{"formula": "Al₂MgSiO₆", "sg": "P3̄m1", "case": "(0001) plane strained biaxially by +3%", "xc": "PBE+D3(BJ)", "cell volume per atom [A^3/atom]": 11}
{"formula": "NiCu8Sb3", "sg": "I-4m2", "xc": "PBE", "remark": "doubtful", "average DOS within approximately ±0.4 eV of the Fermi level [states/eV per atom]": 0.374}
{"formula": "ZnCd₂F₆", "sg": "Immm", "xc": "PET-MAD-S 1.6 (machine-learned potential)", "heat of formation [eV/atom]": -2.5}
{"formula": "WTi", "sg": "Cmmm", "case": "uniaxial strain ∥ [010]: +1.5%", "xc": "PET-MAD-S 1.6 (machine-learned potential)", "cell volume per atom [A^3/atom]": 16}
{"formula": "wurtzite magnesium oxide", "sg": "P6₃mc", "xc": "r²SCAN+D4", "static relative permittivity": 6, "expt.": "MgO (phase not stated): static permittivity = 9.6 (single crystal, 77 K)"}
{"formula": "C15 MgZn2", "sg": "Fd-3m", "xc": "PBE", "mass per unit volume [g/cm3]": 5.135, "mean nearest-neighbour distance [Å]": 2.758, "cell parameter a [Å]": 7.375, "avg. NN distance at the Mg site (16 neighbors) [Å]": 3.092, "expt.": "MgZn2 (η', distorted Ni2In (B8_2) type, P21/m): density = 4.34 g/cm³ (density from lattice constants, precipitate in Al-Zn-Mg alloy, electron diffraction)"}
{"formula": "rutile SnO2", "sg": "P42/mnm", "xc": "PBE", "remark": "doubtful", "⟨ε_∞⟩": 4.821, "directionally averaged long-wavelength refractive index": 2.196, "expt.": "electronic permittivity = 3.9 (rutile), refractive index = 1.996 (tetragonal, at 589 nm)"}
{"formula": "BeCdHgSe3", "sg": "P3m1", "xc": "LDA", "cell volume per atom [A^3/atom]": 24}
{"formula": "TaNb3As2Bi2", "sg": "Cm", "case": "-1.5% biaxial strain in the (010) plane", "xc": "PBEsol", "total energy per atom referenced to zero strain [meV per atom]": 4.687, "average in-plane normal stress (+ tensile, − compressive) [GPa]": -2.645}
{"formula": "NaCrS2O8", "sg": "C2/m", "xc": "PBE+U", "net spin moment [Bohr magnetons per atom]": 0.2}
{"formula": "SnTi5N8", "sg": "R-3m", "xc": "MACE-MPA-0 (machine-learned potential)", "remark": "without LO-TO splitting", "highest Γ-point phonon frequency [cm⁻¹]": 714}
{"formula": "InZnScO₄", "sg": "R3m", "case": "uniaxially strained by -2.4% along [112̄0], zero transverse strain", "xc": "PBEsol", "wavenumber of the lowest-lying optical phonon at the Brillouin zone centre (negative if imaginary) [cm⁻¹]": 77.56}
{"formula": "rock salt lithium chloride", "sg": "Fm3̄m", "xc": "r²SCAN+D4", "heat of formation [eV/atom]": -2.1, "expt.": "formation enthalpy = -408.6 kJ/mol, or -2.117 eV/atom (298 K)"}
{"formula": "CdCrO2", "sg": "P21/m", "xc": "PBEsol", "calculated bandgap energy [eV]": 0.0}
{"formula": "Ba5P4", "sg": "Pnma", "case": "+0.8% uniaxial strain along [001]", "xc": "PBEsol", "cell parameter a [Å]": 8.268, "lattice parameter b [Å]": 16.39, "c-axis length [Å]": 8.445, "mass per unit volume [g/cm3]": 4.704, "mean nearest-neighbour distance [Å]": 2.982, "shortest Ba nearest-neighbour distance [Å]": 3.161, "expt.": "Ba5P4 (Pnma): a = 8.33, b = 16.503, c = 8.405 Å (diffraction, on the paper's own axes)"}
{"formula": "Li2LaPb", "sg": "Fm-3m", "xc": "PET-OMat-S (machine-learned potential)", "polycrystalline shear modulus in the Voigt-Reuss-Hill approximation [GPa]": 24.68, "E_VRH [GPa]": 60.46, "stiffness matrix element C11 [GPa]": 77.21, "stiffness matrix element C12 [GPa]": 16.34, "stiffness matrix element C44 [GPa]": 21.45, "ν (Hill average)": 0.225}
{"formula": "ordered Hg₀.₅Zn₀.₅S₀.₅Se₀.₅", "sg": "Pmm2", "xc": "PBE", "polycrystalline shear modulus in the Voigt-Reuss-Hill approximation [GPa]": 20.39, "E_VRH [GPa]": 54.30, "ν (Hill average)": 0.331, "speed of sound (longitudinal, polycrystalline) [km/s]": 3.603, "S-wave velocity of the polycrystalline material [km/s]": 1.809, "Debye temperature from elastic wave velocities [K]": 206.2}
{"formula": "AlBNP", "sg": "P6̄m2", "case": "(0001) plane strained biaxially by -1.6%", "xc": "PBE+D3(BJ)", "cell parameter a [Å]": 3.110, "c-axis length [Å]": 6.501, "mass per unit volume [g/cm3]": 2.524, "mean nearest-neighbour distance [Å]": 1.796, "shortest P nearest-neighbour distance [Å]": 1.796, "longest P–X distance (X = first-shell neighbor) [Å]": 1.796}
{"formula": "14H-silicon carbide", "case": "(0001) plane strained biaxially by +3%", "xc": "PBE", "hole effective mass m_h* harmonically averaged over directions [m0]": 0.507, "average in-plane normal stress (+ tensile, − compressive) [GPa]": 15.22, "expt.": "unstrained SiC (4H, P63mc): hole mass = 1 m_e (density-of-states)"}
{"formula": "ordered Ga₀.₅Al₀.₅P₀.₅Sb₀.₅", "sg": "P3m1", "xc": "PBE", "remark": "without LO-TO splitting", "highest Γ-point phonon frequency [cm⁻¹]": 363}
{"formula": "Zn₃CdMg₂O₆", "sg": "Cm", "case": "+1% (001) biaxial strain, out-of-plane dimension fixed", "xc": "PBEsol", "mean nearest-neighbour distance [Å]": 1.992, "shortest Cd nearest-neighbour distance [Å]": 2.154, "longest Cd–X distance (X = first-shell neighbor) [Å]": 2.176}
{"formula": "ordered Zr₀.₂₅Ti₀.₇₅O₂", "sg": "P3m1", "xc": "r2SCAN", "remark": "doubtful: it includes the strain energy of another functional's geometry", "heat of formation [eV/atom]": -3.3}
{"formula": "Pd₃Pt₂Mn₅", "sg": "P2/m", "xc": "SevenNet-0 (machine-learned potential)", "polycrystalline shear modulus in the Voigt-Reuss-Hill approximation [GPa]": 36.12, "E_VRH [GPa]": 100.6}
{"formula": "ordered Mg₂Ge₀.₅Sn₀.₅O₄", "sg": "P3m1", "xc": "rigid-ion Morse (force field)", "cell volume per atom [A^3/atom]": 12}
{"formula": "HgSbS₂", "sg": "P3m1", "xc": "RPBE", "remark": "doubtful", "average DOS within approximately ±0.2 eV of the Fermi level [states/eV per atom]": 0.719, "mean Fermi velocity ⟨v_F⟩ [10⁵ m/s]": 2.653}
{"formula": "NaAgHI", "sg": "P4mm", "xc": "SevenNet-l3i5+D3(BJ) (machine-learned potential)", "heat of formation [eV/atom]": 0.0}
{"formula": "Ca2In2O5", "sg": "Ima2", "xc": "PBE", "cell parameter a [Å]": 15.23, "lattice parameter b [Å]": 5.932, "c-axis length [Å]": 5.824, "mass per unit volume [g/cm3]": 4.920, "mean nearest-neighbour distance [Å]": 2.145, "shortest In nearest-neighbour distance [Å]": 2.053}
{"formula": "GeZr₃O₈", "sg": "Pmm2", "xc": "LDA", "cell volume per atom [A^3/atom]": 11, "expt.": "GeZr3O8 (I-42m): volume = 10.91 Å³/atom (diffraction)"}
{"formula": "Al₃As₂Sb", "sg": "Imm2", "xc": "PBE", "conduction-band effective mass [m0]": 0.35}
{"formula": "NbMn2Al", "sg": "Fm-3m", "case": "no spin", "xc": "WC", "remark": "doubtful: it includes the strain energy of another functional's geometry", "energy relative to the FM-initialized state [meV per Mn atom]": 91.43}
{"formula": "Si₆Ge₅C", "sg": "Cm", "case": "strained +3.6% in shear between [001] and [010]", "xc": "PBEsol", "total energy per atom referenced to zero strain [meV per atom]": 5.259, "shearing stress [GPa]": 2.448}
{"formula": "GaInYN₃", "sg": "Imm2", "xc": "PBE", "remark": "doubtful", "hole effective mass m_h* harmonically averaged over directions [m0]": 0.726}